First-principles data

| Formula | Symmetry | Case | Method | Remark | Result | experimental value |
|---|---|---|---|---|---|---|
| Al<sub>8</sub>NiCu<sub>3</sub> | Pm-3m | in the NiPt<sub>3</sub>Al<sub>8</sub> lattice | LDA | doubtful | N(E) within ~0.4 eV of E<sub>F</sub> 0.300 states/eV per atom | - |
| beta-GaSe | P6<sub>3</sub>/mmc | - | rVV10 | doubtful | κ<sub>ph</sub> ∥ c at 300 K 1.709 W/m·K | GaSe (P-6m2): thermal conductivity 2 W/(m K) (single crystal, along c, 300 K, read from curves of Guseinov & Rasulov 1966) |
| Zn<sub>2</sub>CdMgTeSe<sub>3</sub> | Cm | - | r²SCAN | without LO-TO splitting | highest-frequency Γ mode without LO–TO splitting 295 cm^-1 | - |
| Al<sub>4</sub>CuIr<sub>2</sub>Ag | P4mm | - | LDA (VWN) | - | N(E) within ~0.2 eV of E<sub>F</sub> 0.267 states/eV per atom | - |
| WMoNi<sub>2</sub>Ge<sub>4</sub>Si<sub>4</sub> | C222 | in the Ti<sub>2</sub>MoWGe<sub>4</sub>Si<sub>4</sub> lattice | vdW-DF | - | calculated electronic band gap 0.0 eV | - |
| AlInPSb | Pm | - | PET-OMat-S (machine-learned potential) | - | polycrystalline shear wave velocity 2.514 km/s; Debye temperature (elastic) 274.6 K | - |
| Ge<sub>3</sub>Si<sub>6</sub>C | Cm | uniaxial strain ε = -3% along [001] | r²SCAN | - | minimum optical phonon frequency ω<sub>min</sub> at the Γ point (imaginary modes negative) 102.7 cm^-1 | - |
| Sn<sub>2</sub>Ge<sub>5</sub>C | Cmm2 | +1.6% (100) biaxial strain | PET-OMat-S (machine-learned potential) | without LO-TO splitting | highest-frequency Γ mode without LO–TO splitting 443 cm^-1 | - |